Simulation summary

crystal	symmetry	case	theory	volume per atom [A^3/atom]	expt.
Sr2InTaN4	C2/m	-	PBE	14.5	-
GeTe₂	P3₂21, no. 154	-	LDA	29.9	-
ordered SnS₁.₈Se₀.₂	P3m1, no. 156	-	PBE+D3(BJ)	22.8	-
ruthenium nickel silicide RuNiSi₂	P2₁, no. 4	+1.6% isotropic strain within the (100) plane	PBE	12.5	-
Ag-Ga compound Ag₃Ga	Pm3̄m, no. 221	-	LDA	15.8	-
C₃Si₅	Pmm2, no. 25	-	PET-OMat-S (machine-learned potential)	13.1	-
27R-SiC	-	uniaxially strained by +4.5% along [0001]	MEAM (force field)	10.7	unstrained SiC (27-layer polytype, R3m): volume = 10.34 Å³/atom (diffraction)
ordered Ba₀.₅Sr₀.₅TiO₃	Fm3̄m, no. 225	+1.5% isotropic strain within the (001) plane	PBE	12.9	-
barium nickel arsenide BaNi₂As₂	C2/m, no. 12	-	PET-OMAD-S (machine-learned potential)	19.4	-
Co-Ni-Fe compound Co₂NiFe	I4/mmm, no. 139	-	PET-OMat-S (machine-learned potential)	11.0	-
ZnPtSeTe	P4/mmm, no. 123	uniaxially strained by -2.4% along [110]	PBEsol	19.5	-
Ta-Ru-Al compound TaRu₂Al	P4/mmm, no. 123	-	PBE	14.8	-